Calculations on SnNi3Ge2 [P6/mmm] with DFT (LDA) yield a mass per unit volume of 8.58 g/cm³, an energy relative to competing phases of 49 meV atom⁻¹ and a total density of states (TDOS) at EF of 0.56 per eV per atom.
Calculations on LiPd [Pnma] with DFT-r2SCAN yield a cell volume per atom of 13.8 Å³/atom. Experimentally, LiPd (P-6m2) has a volume of 13.76 Å³/atom (diffraction).
Calculations on In13Ga14Sn2P27 [P1] (no spin) with r2SCANh yield a mass per unit volume of 4.55 g/cm³.
Calculations on Ir4YNaSi4 [P4/mmm] with DFT-r2SCAN yield a total magnetic moment per atom of 0.00 μB/atom.
With r2SCAN+rVV10, we obtain for Ta9S [P4/mmm] (remark: with spin-orbit coupling) an energy relative to competing phases of 43 meV atom⁻¹.
Calculations on Pt2CsSb [Pmmn] with DFT-HSE06 yield a calculated E_gap of 0.00 eV.
With DFT-r2SCAN, we obtain for Ir9Zn5GaSi3 [Amm2] a mass per unit volume of 15.34 g/cm³, an energy relative to competing phases of 36 meV atom⁻¹, a cohesive energy of 5.35 eV atom⁻¹ and a total density of states (TDOS) at EF of 0.14 per eV per atom.
Calculations on TiHfMg2O6 [Ibca] with r2SCAN+U yield an enthalpy of formation of -3.36 eV atom⁻¹.